NaAlS2 [No. 15]; LDA; volume per atom 20.0 Å^3/atom
CsGaSe2 [No. 5]; r²SCAN; volume per atom 39.2 Å^3/atom
SiSSe [No. 65], pressurized to 8 GPa; PBEsol+D3; volume per atom 19.2 Å^3/atom
MgYSn2 [No. 123]; LDA; volume per atom 23.2 Å^3/atom
PbSnO3 [No. 63]; HSE06; volume per atom 14.2 Å^3/atom; vs experiment: PbSnO3 (Fd-3m): volume = 15.39 Å³/atom (diffraction)
AuAgCl6 [No. 148], (0001) in-plane biaxial strain of -1.5%; N12; volume per atom 24.7 Å^3/atom
In2SSe2 [No. 9]; PBEsol; volume per atom 27.9 Å^3/atom
Zr2VAl3 [No. 166], uniaxially strained by -1.2% along [0001]; PBEsol; volume per atom 17.2 Å^3/atom